Simulation summary

At the r²SCAN+rVV10 level, NaCl-type magnesium telluride shows a computed bandgap energy of 1.0 eV. Experiment gives MgTe (phase not stated) a band gap of 3.49 eV. At the HSE06 level, Cd2SnSiP4 (space group I-4) shows a computed bandgap energy of 2.0 eV. At the r²SCAN0 level, Sr4Bi2O (space group I4/mmm) shows a computed bandgap energy of 2.3 eV. According to HSE06, elpasolite-type Rb2NaAlF6 has a computed bandgap energy of 9.5 eV. According to HSE06, hexagonal cadmium telluride has a computed bandgap energy of 1.6 eV. In experiments on CdTe (P63mc), the band gap is 1.47 eV (film, UV-Vis absorption). According to HSE06, KZrS2F (space group P2_1/m) has a computed bandgap energy of 2.6 eV. According to HSE06, K2PbF4 (space group P2_1/c) has a computed bandgap energy of 5.6 eV. At the DD-r²SCANH with spin-orbit coupling level, Ra3Ge4P6 (space group P21/m) shows a computed bandgap energy of 1.2 eV. At the HSE06 level, KTe3O6F (space group R-3) shows a computed bandgap energy of 4.4 eV. According to DD-r²SCANH with spin-orbit coupling, AgAlSeS (space group Cc) has a computed bandgap energy of 3.2 eV. According to r2SCAN, body-centered cubic vanadium has a computed bandgap energy of 0.0 eV. Measurements on it find a band gap of 0 eV (a metal, no gap). According to r2SCAN, MgPt3O6 (space group Cmmm) has a computed bandgap energy of 0.5 eV. At the HSE06 level, Li3MoO4 (space group P-1) shows a computed bandgap energy of 2.0 eV. According to GW (G₀W₀@r²SCAN), Al2SiO5 (space group Pnnm) has a computed bandgap energy of 8.4 eV. When Al2SiO5 (Pnnm) is measured, the band gap is 9.2 eV (andalusite, 300 K, normal-incidence specular reflectance). At the r²SCAN+rVV10 level, AgIn3Sb2Te2 (space group P-4m2) shows a computed bandgap energy of 0.1 eV. At the r2SCAN level, Hf3SiC (space group Cmcm) shows a computed bandgap energy of 0.0 eV. According to HSE06, RuVTe3 (space group P2_1/m) has a computed bandgap energy of 0.0 eV. At the HSE06 level, Pb3In4O12 (space group P-1) shows a computed bandgap energy of 1.3 eV. At the r2SCAN level, LaRhGe2 (space group Cmcm) shows a computed bandgap energy of 0.0 eV. At the HSE06 level, AlSiO3(OH) (space group P21/c) shows a computed bandgap energy of 8.1 eV. According to HSE06, Tl2HgSiTe4 (space group I-42m) has a computed bandgap energy of 0.9 eV. At the GW (G₀W₀@HSE06) level, Sr2TeF2 (space group I4/mmm) shows a computed bandgap energy of 4.2 eV. According to r2SCAN, Ag4(SO4)Te (space group P2_13) has a computed bandgap energy of 1.3 eV. According to r2SCAN, Zr2Ta3Ge4 (space group P2_1/c) has a computed bandgap energy of 0.0 eV. According to HSE06+D3, terbium(III) selenide (Tb2Se3) (space group Pnma) (remark: 4f levels left out) has a computed bandgap energy of 0.8 eV. At the r2SCAN level, Y12Al3O5 (space group Ia-3d) shows a computed bandgap energy of 0.0 eV. According to GW (G₀W₀@HSE06), BaLaF5 (space group C2/c) has a computed bandgap energy of 11.5 eV. According to HSE06, chalcopyrite cadmium silicon phosphide has a computed bandgap energy of 2.0 eV. Experimentally, CdSiP2 (I-42d) has a band gap of 2.34 eV (chalcopyrite, single crystal, 300 K, optical absorption edge). At the r²SCANh level, LiPbF5 (space group C2/c) shows a computed bandgap energy of 4.9 eV. According to HSE06, CsSnSbTe3 (space group P21/m) has a computed bandgap energy of 1.1 eV. At the HSE06 level, RbSr(CO3)F (space group P-6m2) shows a computed bandgap energy of 6.0 eV. At the r2SCAN level, Ga4GeS4 (space group Pa-3) shows a computed bandgap energy of 2.4 eV.